Computed values

cubic AlNiCoCu (space group F-43m) | DFT (PBE) (remark: not the ground state) | density of states within about 0.2 eV of the Fermi energy 1.259 states/eV per atom | average vF 2.299 10⁵ m/s | spin polarisation of the electronic states near the Fermi level -60.46 % | largest local spin magnetic moment μ_spin 0.875 μB | Drude plasma energy ħω_p averaged over directions 5.334 eV | mean ρ0 × λ over crystal directions 6.735 10⁻¹⁶ Ω m²
trigonal SnPb2I6 (space group P3m1), +3% biaxial strain parallel to (0001) | DFT (LDA) | theoretical min. direct gap 1.808 eV
orthorhombic FeAs (space group Pnma), with the lattice vectors of FeP | DFT (PBEsol) | largest local spin magnetic moment μ_spin 0.525 μB [measured: unstrained FeAs (MnP type, Pnma): ordered moment = 0.51 μB (for Fe, double helix)]
tetragonal ZrS (space group P4/nmm), -0.75% biaxial strain parallel to (001) | DFT (LDA) | theoretical energy band gap 0.00 eV [measured: unstrained ZrS (NaCl type, Fm-3m): band gap = 0 eV (a metal, no gap)]
zinc-blende AlP (space group F-43m) | PET-OMat-S (machine-learned potential) | average volume per atom 20.9 Å3/atom
orthorhombic Ru4NbMoTi2 (space group Pmmm) | DFT (r2SCAN) | density of states within about 0.2 eV of the Fermi energy 0.783 states/eV per atom
orthorhombic ordered KTa0.5Nb0.5O3 (space group Amm2), +0.75% biaxial strain parallel to (001) | DFT (PBEsol) | wavenumber of the lowest-lying optical phonon at the Brillouin zone centre (negative if imaginary) -178.3 1/cm | relative permittivity εr (electronic contribution, averaged over directions) 5.873 | mean long-wavelength refractive index 2.424 [measured: KTa0.5Nb0.5O3 (alloy): refractive index = 2.275 (film, at 488 nm)]
cubic SnNiCu2 (space group F-43m) | DFT (r2SCAN) | density of states within about 0.2 eV of the Fermi energy 0.355 states/eV per atom | average vF 9.093 10⁵ m/s
cubic GaTlMg2 (space group F-43m) | DFT (PBE) (remark: without LO-TO splitting) | highest phonon wavenumber at q = 0 (without LO–TO splitting) 182 1/cm
hexagonal CuLiSb (space group P6_3mc) | PET-OMAD-S (machine-learned potential) | GH 24.17 GPa | VRH Young's modulus 64.67 GPa | elastic constant C11 114.6 GPa | elastic constant C12 53.70 GPa | elastic constant C13 45.51 GPa | elastic constant C33 86.52 GPa
Ni (space group Fm-3m) | DFT (LDA) | average volume per atom 10.0 Å3/atom [measured: volume = 10.94 Å³/atom (diffraction)]
La2CdSn (space group Amm2) | DFT (PBE) | theoretical energy band gap 0.00 eV
rhombohedral InNaO2 (space group R-3m) | SevenNet-0 (machine-learned potential) | average volume per atom 15.7 Å3/atom
MgS (space group P63mc), -2% biaxial strain in the (0001) plane | DFT (PBEsol) | E_strain 5.706 meV atom⁻¹ | mean in-plane stress σ∥ (positive = tensile) -2.064 GPa
ScPb2TaSe6 (space group Fm-3m) | SevenNet-l3i5 (machine-learned potential) (remark: without LO-TO splitting) | highest phonon wavenumber at q = 0 (without LO–TO splitting) 282 1/cm
SrSnO3 (space group Pm-3m), on the lattice of SrTiO3 | SCAN (remark: without LO-TO splitting) | highest phonon wavenumber at q = 0 (without LO–TO splitting) 851 1/cm
orthorhombic RuTaSi (space group Ima2) | LAK | density of states within about 0.4 eV of the Fermi energy 0.625 states/eV per atom
hexagonal HgS (space group P6_3mc), uniaxially strained by -1% along [11-20] | DFT (PBEsol) | average volume per atom 25.4 Å3/atom [measured: unstrained HgS (F-43m): volume = 25.05 Å³/atom (diffraction)]
trigonal TaSi3C4 (space group P3m1) | DFT (PBEsol) | density of states within about 0.4 eV of the Fermi energy 0.157 states/eV per atom
InTe-II | DFT (r2SCAN) (remark: without LO-TO splitting) | highest phonon wavenumber at q = 0 (without LO–TO splitting) 81 1/cm
rock-salt MgO, uniaxially strained by +1.5% along [111] | rSCAN | electron effective mass 0.34 m₀
trigonal ZrCaO3 (space group P3m1), +1% biaxial strain parallel to (0001) | rigid-ion Morse (force field) | wavenumber of the lowest-lying optical phonon at the Brillouin zone centre (negative if imaginary) 174.7 1/cm
trigonal ordered MoS1.75Se0.25 (space group P3m1), -1% biaxial strain parallel to (0001) | MACE-MPA-0+D3(BJ) (machine-learned potential) | average volume per atom 17.8 Å3/atom
orthorhombic GaIn2Sb3 (space group Imm2), uniaxially strained by +3.6% along [100] | vdW-DF-cx | average volume per atom 34.0 Å3/atom
monoclinic AlGaO3 (space group Cm) | DFT (PBEsol) | average Ga-site bond length (first coordination sphere) 2.024 angstrom
cubic PbInNb6 (space group Pm-3), -1.5% biaxial strain parallel to (001) | DFT (PBEsol) | density 10.07 g/cm³ | average nearest-neighbor distance 2.657 angstrom | shortest In nearest-neighbour distance 2.920 angstrom | maximum first-shell In–neighbour separation r_max 2.962 angstrom | strain along the (001) plane normal 1.713 %
hexagonal AlBSb2 (space group P-6m2) | PBE+D3(BJ) | average volume per atom 22.1 Å3/atom
cubic Hf3N4 (space group Fd-3m) | HSE06@PBE | theoretical energy band gap 2.02 eV [measured: Hf3N4 (I-43d): band gap = 2.05 eV (soft X-ray absorption and emission spectroscopy)]
monoclinic AlGaBN3 (space group Cm), at 4 gigapascals | rev-vdW-DF2 | electron effective mass 0.61 m₀
orthorhombic BN (space group Fmm2) | GW (G₀W₀@PBE) | theoretical min. direct gap 6.220 eV [measured: BN (hexagonal (layered), P63/mmc): smallest direct gap = 6.42 eV (film, 300 K, photocurrent excitation spectroscopy)]
orthorhombic GeSi2O6 (space group C222), +3% biaxial strain parallel to (001) | HSE06@PBE | theoretical energy band gap 6.41 eV
In2WO6 (space group P42/mnm), -2% biaxial strain in the (001) plane | PET-MAD-S 1.6 (machine-learned potential) (remark: without LO-TO splitting) | highest phonon wavenumber at q = 0 (without LO–TO splitting) 875 1/cm